First-principles data

PdBi (P63/mmc) by DFT-PBEsol -> cell volume per atom 22.1 Å³ per atom [observed: volume = 22.04 Å³/atom (diffraction)]
KZn2Ga (F-43m) by DFT-PBEsol -> cell volume per atom 20.7 Å³ per atom
AgCu2In (F-43m) by DFT-PBEsol -> cell volume per atom 15.1 Å³ per atom
HfZrSi2O8 (Pm) by CHGNet 0.3.0+D3(BJ) (machine-learned potential) -> cell volume per atom 10.8 Å³ per atom
MnVNP (Cc), (001) in-plane biaxial strain of -0.8% by DFT-PBEsol -> cell volume per atom 10.7 Å³ per atom
Na2MnCl4 (Pbam), -1.5% uniaxial deformation along [001] by SevenNet-l3i5 (machine-learned potential) -> cell volume per atom 23.1 Å³ per atom [observed: unstrained Na2MnCl4 (Pbam): volume = 22.66 Å³/atom (diffraction)]
Ge2SiC (P-6m2) by rev-vdW-DF2 -> cell volume per atom 20.6 Å³ per atom
BaSrPb2O6 (P4/mmm) by MACE-MPA-0 (machine-learned potential) -> cell volume per atom 16.1 Å³ per atom
Mg2Mn3AlSe8 (R-3m), +1% biaxial strain in the (11-20) plane by DFT-PBEsol -> cell volume per atom 22.1 Å³ per atom
CoNi3Si8 (C2/m) by GFN1-xTB (tight binding) -> cell volume per atom 14.5 Å³ per atom
Pb2ZrNbO6 (P4/mmm) by DFT-PBEsol -> cell volume per atom 13.7 Å³ per atom
γ-Na2Ti3Cl8 by PET-MAD-S 1.6 (machine-learned potential) -> cell volume per atom 21.9 Å³ per atom [observed: volume = 22.04 Å³/atom (diffraction)]
MgCdZnO3 (P3m1), +1.5% uniaxial deformation along [0001] by revPBE+D3 -> cell volume per atom 13.8 Å³ per atom
Y2TlGaO6 (R3) by DFT-PBEsol -> cell volume per atom 13.0 Å³ per atom
YSc2Al2N5 (R3m), at 3 GPa by CHGNet 0.3.0 (machine-learned potential) -> cell volume per atom 10.8 Å³ per atom
K2CuF4 (Fmmm) by PET-OMat-S (machine-learned potential) (remark: not the ground state) -> cell volume per atom 15.9 Å³ per atom [observed: K2CuF4 (I4/mmm): volume = 15.64 Å³/atom (diffraction)]
Pb2STe (R-3m) by RPBE -> cell volume per atom 32.3 Å³ per atom
LuPdIn (P-62m), (0001) in-plane biaxial strain of -1% by DFT (r2SCAN) -> cell volume per atom 20.6 Å³ per atom
In7P4As3 (Cm), (001) in-plane biaxial strain of +2.4% by PET-MAD-S 1.6 (machine-learned potential) -> cell volume per atom 27.7 Å³ per atom
PdPtTe2 (P-3m1), at 3 GPa by DFT-PBEsol -> cell volume per atom 21.0 Å³ per atom
Ru4GeSi (P-6m2) by MACE-MPA-0 (machine-learned potential) -> cell volume per atom 13.7 Å³ per atom
SnSTe (R3m) by r2SCAN+D3(BJ) -> cell volume per atom 26.7 Å³ per atom
Sr2TiPbO6 (P4/mmm) by DFT (LDA) -> cell volume per atom 13.0 Å³ per atom
Ca2CdGeO5 (Pmm2) by DFT-PBE -> cell volume per atom 20.4 Å³ per atom